Calculated properties

Within DFT (r2SCAN), CaAuSb (P63mc) is found to have a volume of 25.1 Å³/atom. In experiments on CaAuSb (P63/mmc), the volume is 23.85 Å³/atom (diffraction).

Within r2SCAN+D4, C6H4O4S2 (P1) is found to have a volume of 13.1 Å³/atom.

ordered ThI0.5Cl3.5 (C2, No. 5) was studied in r2SCAN+rVV10, where its volume equals 30.9 Å³/atom.

Tl2Hf5Se8Br6 (P-3) was studied in r2SCAN+rVV10, where its volume equals 28.3 Å³/atom.

Within DFT (r2SCAN), Zn2Cr4SeS7 (R3m) is found to have a volume of 18.2 Å³/atom.

Na5MnS4 (P-42m, No. 111) was studied in DFT (r2SCAN), where its volume equals 23.6 Å³/atom.

Within DFT-PBE, double perovskite Ca2MnReO6 is found to have a volume of 11.8 Å³/atom.

Na2PbCl4 (P4/mmm) was studied in r2SCAN+rVV10, where its volume equals 26.4 Å³/atom.